vacancy-ordered double perovskite Cs2PtI6 was studied in HSE06 hybrid DFT, where its calculated band-gap energy equals 1.33 eV. Measurements on it find an optical gap of 1.3 eV (powder, UV-vis-NIR with integrating sphere).
Cl2 H1 Li1 in No. 166 was studied in HSE06 hybrid DFT, where its calculated band-gap energy equals 7.38 eV.